DFT results

- rhombohedral As3Sn4 (No. 166): vdW-DF2 V/N 30 A^3/atom; vs measured: volume = 24.76 Å³/atom (diffraction)
- rhombohedral boron subphosphide (No. 166): optB86b-vdW calculated band-gap energy 2.5 eV; vs measured: band gap = 3.4 eV (rhombohedral, 298 K, indirect)
- B2 ScRh (Pm-3m): rev-vdW-DF2 V/N 16 A^3/atom; vs measured: volume = 16.45 Å³/atom (diffraction)
- wurtzite beryllium oxide (No. 186): r²SCAN+D3 ε(0) 7; vs measured: static permittivity = 6.8 (ceramic)
- zircon-type lutetium phosphate: rev-vdW-DF2 a-axis lattice constant 6.815 Å, c lattice constant 5.986 Å; vs measured: a = 6.785, c = 5.947 Å (xenotime, single crystal, single-crystal X-ray diffraction)
- monoclinic KSb (No. 14): HSE06, corrected for spin-orbit coupling formation energy -0.5 eV atom⁻¹; vs measured: formation enthalpy = -0.4271 eV/atom (298.15 K, National Bureau of Standards selected value)
- tetragonal zirconium silicon sulfide (No. 129): revTPSS aggregate shear modulus 97.1 GPa, E (polycrystalline average) 235 GPa, isotropic Poisson's ratio 0.213, elastic constant C11 266 GPa, elastic constant C12 80.3 GPa, elastic constant C13 81.2 GPa
- tetragonal ClNa3O4W (No. 129): PBE calculated minimum direct energy gap 4.62 eV